## tetragonal As₄Cu₂Ge₃ (I4̄m2, No. 119)
a learned potential, at 300 K with vibrations, on a structure that the potential relaxed and DFT didn't results
volume at 300 K with vibrations by a learned potential: 21.35 Å³ per atom

## tetragonal La-Ru-Pd-Ga compound LaRu₆Pd₂Ga₈ (I4/mmm, No. 139)
a learned potential, at 300 K with vibrations, on a structure that the potential relaxed and DFT didn't results
volume at 300 K with vibrations by a learned potential: 15.41 Å³ per atom

## tetragonal PrN₂ (praseodymium nitride) (I4/mmm, No. 139)
a learned potential, at 300 K with vibrations, on a structure that the potential relaxed and DFT didn't results
volume at 300 K with vibrations by a learned potential: 13.35 Å³ per atom

## Zr2Co (I4/mcm)
a learned potential, at 300 K with vibrations, on a structure that the potential relaxed and DFT didn't results
volume at 300 K with vibrations by a learned potential: 18.37 Å³ per atom
measured: volume 18.62 Å³/atom (diffraction)

## orthorhombic Ca-Zn-Ga compound Ca₃Zn₆Ga₅ (Immm, No. 71)
a learned potential, at 300 K with vibrations, on a structure that the potential relaxed and DFT didn't results
volume at 300 K with vibrations by a learned potential: 19.15 Å³ per atom

## tetragonal Zr₁₁OsSb₄ (zirconium osmium antimonide) (I422, No. 97)
a learned potential, at 300 K with vibrations, on a structure that the potential relaxed and DFT didn't results
volume at 300 K with vibrations by a learned potential: 21.75 Å³ per atom

## Ni7Ga9 (P-3m1)
a learned potential, at 300 K with vibrations, on a structure that the potential relaxed and DFT didn't results
volume at 300 K with vibrations by a learned potential: 13.28 Å³ per atom

## orthorhombic CePdGe (cerium palladium germanide) (Pnma, No. 62)
a learned potential, at 300 K with vibrations, on a structure that the potential relaxed and DFT didn't results
volume at 300 K with vibrations by a learned potential: 20.82 Å³ per atom

## YC (Pnma)
a learned potential, at 300 K with vibrations, on a structure that the potential relaxed and DFT didn't results
volume at 300 K with vibrations by a learned potential: 15.72 Å³ per atom

## orthorhombic Y-Os compound Y₃Os (Pnma, No. 62)
a learned potential, at 300 K with vibrations, on a structure that the potential relaxed and DFT didn't results
volume at 300 K with vibrations by a learned potential: 26.63 Å³ per atom

## cubic Dy-Rh-In compound DyRh₂In (Fm3̄m, No. 225)
a learned potential, at 300 K with vibrations, on a structure that the potential relaxed and DFT didn't results
volume at 300 K with vibrations by a learned potential: 17.76 Å³ per atom

## hexagonal Ti₅Ga₃H (titanium gallium hydride) (P6₃/mcm, No. 193)
a learned potential, at 300 K with vibrations, on a structure that the potential relaxed and DFT didn't results
volume at 300 K with vibrations by a learned potential: 14.84 Å³ per atom

## monoclinic LaCo₂B₂ (lanthanum cobalt boride) (P2₁/c, No. 14)
a learned potential, at 300 K with vibrations, on a structure that the potential relaxed and DFT didn't results
volume at 300 K with vibrations by a learned potential: 13.03 Å³ per atom

## MgTcP (P4/nmm)
a learned potential, at 300 K with vibrations, on a structure that the potential relaxed and DFT didn't results
volume at 300 K with vibrations by a learned potential: 16.17 Å³ per atom

## orthorhombic Yb-Tl compound Yb₂Tl (Pnma, No. 62)
a learned potential, at 300 K with vibrations, on a structure that the potential relaxed and DFT didn't results
volume at 300 K with vibrations by a learned potential: 30.39 Å³ per atom
measured: volume 31.13 Å³/atom (diffraction)

## NiAlSi2 (P3m1)
a learned potential, at 300 K with vibrations, on a structure that the potential relaxed and DFT didn't results
volume at 300 K with vibrations by a learned potential: 15.50 Å³ per atom

## La4Ir3 (I-43d)
a learned potential, at 300 K with vibrations, on a structure that the potential relaxed and DFT didn't results
volume at 300 K with vibrations by a learned potential: 25.64 Å³ per atom

## rhombohedral Na-Tm-Hg-Pb compound Na₃TmHg₂Pb₂ (R3m, No. 160)
a learned potential, at 300 K with vibrations, on a structure that the potential relaxed and DFT didn't results
volume at 300 K with vibrations by a learned potential: 25.65 Å³ per atom

## monoclinic ordered Ta₀.₅Nb₀.₅P₄ (C2, No. 5)
a learned potential, at 300 K with vibrations, on a structure that the potential relaxed and DFT didn't results
volume at 300 K with vibrations by a learned potential: 17.14 Å³ per atom

## tetragonal Mg-Ru-Sn compound MgRuSn (P4/nmm, No. 129)
a learned potential, at 300 K with vibrations, on a structure that the potential relaxed and DFT didn't results
volume at 300 K with vibrations by a learned potential: 19.65 Å³ per atom

## cubic Li-Y-In compound Li₂YIn (Fm3̄m, No. 225)
a learned potential, at 300 K with vibrations, on a structure that the potential relaxed and DFT didn't results
volume at 300 K with vibrations by a learned potential: 20.01 Å³ per atom

## cubic La-Ga compound La₄Ga₃ (I4̄3d, No. 220)
a learned potential, at 300 K with vibrations, on a structure that the potential relaxed and DFT didn't results
volume at 300 K with vibrations by a learned potential: 29.29 Å³ per atom

## orthorhombic NbCoB₃ (niobium cobalt boride) (Cmcm, No. 63)
a learned potential, at 300 K with vibrations, on a structure that the potential relaxed and DFT didn't results
volume at 300 K with vibrations by a learned potential: 8.73 Å³ per atom

## Nb5Co3B10 (C2/m)
a learned potential, at 300 K with vibrations, on a structure that the potential relaxed and DFT didn't results
volume at 300 K with vibrations by a learned potential: 9.47 Å³ per atom

## cubic LiRh₂P (lithium rhodium phosphide) (Fm3̄m, No. 225)
a learned potential, at 300 K with vibrations, on a structure that the potential relaxed and DFT didn't results
volume at 300 K with vibrations by a learned potential: 11.67 Å³ per atom

## cubic LiCuSe (lithium copper selenide) (F4̄3m, No. 216)
a learned potential, at 300 K with vibrations, on a structure that the potential relaxed and DFT didn't results
volume at 300 K with vibrations by a learned potential: 16.61 Å³ per atom

## hexagonal Hf-Zr compound HfZr₅ (P6̄2m, No. 189)
a learned potential, at 300 K with vibrations, on a structure that the potential relaxed and DFT didn't results
volume at 300 K with vibrations by a learned potential: 23.07 Å³ per atom

## cubic Mg₅Rh₆Sb₆ (magnesium rhodium antimonide) (Im3̄m, No. 229)
a learned potential, at 300 K with vibrations, on a structure that the potential relaxed and DFT didn't results
volume at 300 K with vibrations by a learned potential: 18.99 Å³ per atom

## cubic Na-Li-In compound NaLi₂In (Fm3̄m, No. 225)
a learned potential, at 300 K with vibrations, on a structure that the potential relaxed and DFT didn't results
volume at 300 K with vibrations by a learned potential: 21.98 Å³ per atom

## triclinic B₁₆Li₅NdO₂₈ (P1, No. 1)
a learned potential, at 300 K with vibrations, on a structure that the potential relaxed and DFT didn't results
volume at 300 K with vibrations by a learned potential: 9.50 Å³ per atom

## rhombohedral Ni₃MnO₄ (nickel manganese oxide) (R3̄m, No. 166)
a learned potential, at 300 K with vibrations, on a structure that the potential relaxed and DFT didn't results
volume at 300 K with vibrations by a learned potential: 9.56 Å³ per atom

## tetragonal Pr-Pd-Hg-Tl compound PrPd₂Hg₄Tl₃ (I4̄m2, No. 119)
a learned potential, at 300 K with vibrations, on a structure that the potential relaxed and DFT didn't results
volume at 300 K with vibrations by a learned potential: 23.41 Å³ per atom